Simulation summary

- MnPt<sub>2</sub>Ni<sub>2</sub> in C2/m, No. 12: SevenNet-0 (machine-learned potential) (remark: not the ground state) volume per atom 13 A^3/atom
- VSi2 in Cmcm: DFT-PBEsol volume per atom 13 A^3/atom; vs expt.: VSi2 (P6422): volume 12.82 Å³/atom (diffraction)
- ordered HgS<sub>0.25</sub>Se<sub>0.25</sub>Te<sub>0.5</sub> in I-42m, No. 121, -2.4% uniaxial strain along [110]: DFT-HSE06 volume per atom 31 A^3/atom
- HfTaMo<sub>4</sub> in Cmmm, No. 65: DFT-PBEsol volume per atom 16 A^3/atom
- FePd<sub>2</sub>Cu in P4/mmm, No. 123: r2SCAN+rVV10 volume per atom 13 A^3/atom
- NbMoN in P4/nmm, -2% biaxial strain in the (001) plane: DFT-HSE06 volume per atom 12 A^3/atom
- HfRuSn in F-43m, No. 216: SCAN volume per atom 21 A^3/atom
- Ga<sub>2</sub>AlAsSe<sub>2</sub>S in Cm, No. 8: PET-OMAD-S (machine-learned potential) volume per atom 24 A^3/atom
- MgPtO<sub>3</sub> in Cmcm, No. 63: DFT-PBEsol volume per atom 10 A^3/atom
- Au<sub>3</sub>Cu in I4/mmm, No. 139, -2.4% biaxial strain in the (100) plane: PET-OMAD-S (machine-learned potential) volume per atom 16 A^3/atom; vs expt.: unstrained Au3Cu (Pm-3m): volume 15.58 Å³/atom (diffraction)
- Fr<sub>2</sub>Li<sub>3</sub>I<sub>4</sub>Br in C2/m, No. 12: DFT-r2SCAN volume per atom 39 A^3/atom
- La<sub>6</sub>Sn<sub>2</sub>ON in Fm-3m, No. 225: SevenNet-l3i5 (machine-learned potential) volume per atom 27 A^3/atom
- VFeO<sub>3</sub> in R3, No. 146: DFT-HSE06 (remark: doubtful) volume per atom 10 A^3/atom
- KRhS<sub>2</sub> in P-3m1, No. 164: DFT-PBEsol volume per atom 20 A^3/atom
- SnCGeSi5 in Pmm2: GFN1-xTB (tight binding) volume per atom 20 A^3/atom
- ZrAu<sub>2</sub>Al in Immm, No. 71: EAM (force field) volume per atom 19 A^3/atom